BEEF-vdW predicts that monoclinic Nb2MoCrN4 (space group Pm) has a DOS near EF (about ±0.4 eV) of 0.344 states/eV per atom and a largest local spin magnetic moment μ_spin of 2.230 Bohr magnetons.

optB86b-vdW predicts that a Zn-on-Se substitution (Zn_Se) in β-indium monoselenide (1 in 16) (remark: doubtful: it includes the strain energy of another functional's geometry) has a substitution energy E_sub of 2.57 eV.

DFT-HSE06 predicts that tetragonal Au14ZnIn (space group P4/mmm) has a DOS near EF (about ±0.4 eV) of 0.258 states/eV per atom.

DFT-r2SCAN gives orthorhombic PdSn4 (space group Ccce) an a of 6.466 Å, a unit-cell edge length b of 11.61 Å, a length of lattice vector c of 6.447 Å, a crystal density of 7.980 g/cm³, an average nearest-neighbor distance ⟨dNN⟩ of 2.805 Å and a mean nearest-neighbour (NN) distance of palladium for a coordination number of 8 of 2.808 Å. When it is measured, a = 6.441 Å (298 K, Bond X-ray diffractometry, on the paper's own axes).

DFT-PBEsol gives the (101) surface of Ga8Sn (space group I4/mmm) (8.0 Å film) (remark: doubtful) a DOS near EF (about ±0.2 eV) of 0.444 states/eV per atom.

r2SCAN-L predicts that trigonal PtCu2Al2(11-20) (space group P3m1) (8.1 Å film) has a workfunction of 4.66 eV.

DFT-r2SCAN predicts that a Zr-on-Ti substitution (Zr_Ti) in orthorhombic TiPdSi (space group Pnma) (1 in 8) has a substitution energy E_sub of -0.36 eV.

SOGGA11 predicts that HfSnZnN (space group Cmcm) has an atomic volume of 18.9 Å3/atom.